formula & space group & case & theory & volume per atom [Å^3/atom] & expt. \\
\hline
LiAgTe & P6̄m2 & - & DFT-LDA & 23.9 & - \\
CdHg₄Zn₃S₈ & R3m & - & PET-OMat-S (machine-learned potential) & 24.2 & - \\
ZrSi₂Ge₃ & P3m1 & - & PET-OMAD-S (machine-learned potential) & 23.1 & - \\
W2Ni4Al3Ge3 & I4/mmm & - & DFT (PBEsol) & 13.0 & - \\
BeCdGeS₃O & P1 & (010) biaxial strain, ε = -2% & r2SCAN meta-GGA & 18.3 & - \\
Fr2ZnF5 & P4/mmm & +2% uniaxial strain along [110] & PET-MAD-S 1.6 (machine-learned potential) & 20.7 & - \\
ZnZrO₃ & R3̄ & - & SevenNet-0 (machine-learned potential) & 12.1 & - \\
MoAl2 & P4/mmm & - & DFT (PBEsol) & 18.7 & - \\
Ba₄Zr₃PbO₁₂ & Im3̄m & under uniaxial strain of -0.8% in the [111] direction & DFT (PBEsol) & 14.8 & - \\
SnS & Cmc2₁ & - & vdW-DF & 29.4 & SnS (Pnma): volume 24.54 Å³/atom (diffraction) \\
Sr₂SeTe & R3̄m & - & PET-OMat-S (machine-learned potential) & 34.6 & - \\
Hf₄GaSi & I422 & - & MACE-MPA-0 (machine-learned potential) & 19.0 & - \\